Simulation summary

## Ca3Ta4O12F2 (space group R-3m)
a hybrid's calculation of manganese's light (HSE06 ΔSCF on r²SCAN+U's structure, scaled to measurement) results
photon energy of Mn(II) emission: 1.947 eV

## CuErPbSe₃ (space group No. 62)
r2SCAN results
remark: 4f moments left out
magnetic moment: 0.00 Bohr magnetons per atom

## WNbB₂ (space group No. 38), (001) surface plane, sites: 2
RPA, on RPBE's structures results
E_ads^RPA(CO): -1.51 eV

## PdSrTeO₆ (space group No. 149), (101̄1) surface plane
r2SCAN results
remark: may be polar
γ_surf: 1.15 J/m²

## Mg₂BaS₃ (space group No. 71), neutral missing sulfur atom
r2SCAN results
ΔM_tot per vacancy: 0.00 Bohr magnetons

## Ru₂Bi₅O₁₂ (space group No. 12)
r²SCAN+rVV10 results
ρ_calc: 8.83 g/cm³
E_coh: 4.46 eV atom⁻¹

## cubic BN
HSE06 results
calculated electronic band gap: 5.81 eV
experimental value: band gap 6.0 eV (cubic, uncertainty 0.5 eV, X-ray emission spectra)

## Zn₂LiRbO₃ (space group No. 136)
r²SCAN+rVV10 results
mean atomic volume: 12.8 Å3/atom
experimental value: volume 13.08 Å³/atom (diffraction)

## stannite Cu2ZnSiTe4 (space group I-42m)
r²SCAN+rVV10 results
γ_(001) for the most stable termination: 0.404 J/m²

## hexagonal La₂O₃ (space group No. 164), silver interstitial
the study of a defect (r²SCAN, against HSE06's band edges) results
energy of formation of the defect with the Fermi energy at the gap centre, in the growth limit that favours it: 3.31 eV
Ag_i formation energy (EF at midgap, elemental Ag reference): 3.31 eV

## PbGaO₄B (space group No. 62)
r2SCAN results
modulus of rigidity: 41 GPa
modulus of elasticity: 104 GPa

## MgZr2N (space group R-3m), (0001) surface
learned potential, on a structure that it relaxed and DFT didn't results
adsorption energy of CO predicted by a machine-learned interatomic potential on its own optimized structure, with no DFT optimization: -2.53 eV

## ZnAg₂GeSeS₃ (space group No. 8)
r²SCAN+rVV10, without spin-orbit coupling, over all directions results
effective mass of electrons: 0.17 m0

## antifluorite K₂O (space group No. 225)
RPA on RPBE's orbitals, for r²SCAN's lowest face results
surface formation energy calculated within the random-phase approximation (RPA): 0.25 J/m²

## Mo₂Zn₃O₉ (space group No. 11)
r²SCAN+rVV10 results
modulus of rigidity: 26 GPa
modulus of elasticity: 68 GPa

## GaNi₂ (space group No. 194), (101̄0) surface plane, non-spin-polarized
r2SCAN results
γ_surf: 1.98 J/m²

## ZrY₄N₅ (space group No. 139)
r2SCAN results
modulus of rigidity: 137 GPa
modulus of elasticity: 329 GPa

## HoU2Ni9 (space group R-3m)
r2SCAN results
remark: 4f moments left out
magnetic moment: 0.00 Bohr magnetons per atom

## AuInO2 (space group R-3m)
r²SCAN, without spin-orbit coupling, over all directions results
effective mass of electrons: 0.41 m0

## SnZn₁₂Ge₅O₂₄ (space group No. 1)
r²SCANh results
formation energy: -1.74 eV atom⁻¹

## BeZn₂O₃ (space group No. 44)
HSE06 results
calculated electronic band gap: 3.60 eV

## Cu₆TmCa₂Ge₆ (space group No. 69)
r2SCAN results
remark: 4f levels left out
calculated electronic band gap: 0.00 eV

## Sn₃Zn₃Cu₆Se₄S₈ (space group No. 8), copper self-interstitial
the study of a defect (r²SCAN, against HSE06's band edges) results
energy of formation of the defect with the Fermi energy at the gap centre, in the growth limit that favours it: 1.07 eV
ΔEf of the interstitial (EF at mid-gap, μ of the pure element): 1.07 eV

## Zr5Se2S4 (space group C2/m), (10-1) surface
r2SCAN results
work function φ: 3.50 eV

## W₂CuYBa₄O₁₂ (space group No. 166)
r2SCAN results
magnetic moment: 0.00 Bohr magnetons per atom

## B2 AlIr (space group No. 221)
r2SCAN results
ρ_calc: 13.60 g/cm³
ΔE vs. competing phases: -131 meV/atom
E_coh: 6.39 eV atom⁻¹
total density of states (TDOS) at EF: 0.18 per eV per atom
experimental value: density 13.709 g/cm³ (X-ray)

## stannite Cu2ZnGeS4 (space group I-42m)
r2SCAN results
Eb (hydrogenic donor): 23.1 meV
aB* of a hydrogen-like donor: 29.9 Å
total (electronic + ionic) dielectric constant ε0 for screening of a point charge: 10.4

## Dy3Al5O12 (space group Ia-3d)
HSE06+D3 results
remark: 4f levels left out
calculated minimum direct band gap: 6.26 eV
calculated band gap with SOC: 6.22 eV

## Ni₁₆Ti₆Ge₇ (space group No. 225)
r2SCAN results
incompressibility: 197 GPa

## Sn₂₄CuPb₇Te₃₂ (space group No. 8)
HSEsol results
magnetic moment: 0.00 Bohr magnetons per atom

## Ni₈Sn₇VB₁₆O₄₈ (space group No. 148)
r²SCAN+U results
remark: the magnetic order is undecided
maximum on-site magnetic moment: 1.74 Bohr magnetons
saturation magnetic polarisation Js: 0.02 T
min(E_non-FM) − EFM: -3 meV per magnetic atom

## orthorhombic MoGe₂, (001) surface plane
r2SCAN results
ΔE_ads(CO) at the r²SCAN level: -1.49 eV